Compound  Symmetry  Theory  Result  measured
PtRhLaGeSi  P4/nmm  r²SCAN  density 9.67 g/cm³; energy above competing phases -16 meV/atom; cohesive energy 5.83 eV/atom; states at Fermi level 0.36 per eV per atom  -
BaAs2  C2/c  HSE06  theoretical least direct gap 1.16 eV  -
Sr2YNbO6 (strontium yttrium niobate)  I4mm  r²SCAN  density 5.14 g/cm³; energy above competing phases 64 meV/atom; cohesive energy 6.44 eV/atom  -
tetragonal spinel nickel(II) chromite  -  r²SCAN+U  volume 10 Å³/atom  volume 10.07 Å³/atom (diffraction)
titanium cadmium aluminum boride Ti2Cd5Al2B2  P-6m2  r²SCAN  net moment 0.0 μB/atom  -
CsFeCdAs2  P4/nmm  r²SCAN  density 5.47 g/cm³; energy above competing phases 65 meV/atom; cohesive energy 2.79 eV/atom; states at Fermi level 0.33 per eV per atom  -
mercury platinum chloride Hg6PtCl4  C2/m  r²SCAN+rVV10  net moment 0.0 μB/atom  -
Th2SbON  I-4m2  r²SCAN+D4  energy of formation -2.5 eV/atom  -
yttrium vanadium nitride Y3V2N6  I4/mmm  r²SCAN  net moment 0.0 μB/atom  -
LaVO4 (lanthanum orthovanadate)  Cmcm  r²SCAN  bulk modulus 93 GPa  LaVO4 (P21/c): bulk modulus 106 GPa (equation of state)
K3LaI3Br3  R3  r²SCAN+rVV10  energy of formation -1.9 eV/atom  -
Ge (germanium)  I-43d  GGA-PBE  theoretical band gap 0.0 eV  -
Ir-Cu-Au-Be compound IrCuAu2Be2  P4/mmm  r²SCAN  net moment 0.0 μB/atom  -
BiSb3O4Br4  Amm2  r²SCAN+D4  step in the vacuum level across a free layer 0.34 eV  -
AgAsS2  P21  GGA-PBE  density 4.41 g/cm³; energy above competing phases 44 meV/atom; cohesive energy 2.99 eV/atom  AgAsS2 (smithite, C2/c): density 4.88 g/cm³ (directly measured on mineral)
sodium platinum germanide Na2PtGe  P63/mmc  r²SCAN+rVV10  density 6.55 g/cm³; energy above competing phases 47 meV/atom; cohesive energy 3.46 eV/atom; states at Fermi level 0.53 per eV per atom  -
silver iridium fluoride AgIrF7  C2  r²SCAN  volume 17 Å³/atom  AgIrF7 (Pnma): volume 15.35 Å³/atom (diffraction)
palladium aluminum germanide Pd6AlGe2  P-62m  GGA-PBE  density 9.75 g/cm³; cohesive energy 4.29 eV/atom; states at Fermi level 0.35 per eV per atom  -
MnLa3ON4  I4/mcm  GGA-PBE  volume 15 Å³/atom  -
Hf6CoIn  P4mm  r²SCAN  energy of formation -0.2 eV/atom  -
lithium copper rhodium telluride LiCuRh2Te4  P-3m1  r²SCAN  density 7.74 g/cm³; energy above competing phases 74 meV/atom; cohesive energy 3.64 eV/atom; states at Fermi level 0.36 per eV per atom  -
bcc tellurium(VI) fluoride  -  diffusion Monte Carlo on cohesion (with LDA's fixed nodes, against r²SCAN)  correction by diffusion Monte Carlo to the cohesive energy -0.24 eV per atom  -
CaPbSiO5  P-1  r²SCAN  bulk modulus 107 GPa  -
TaFe3Sb2  P-4m2  r²SCAN  net moment 0.0 μB/atom  -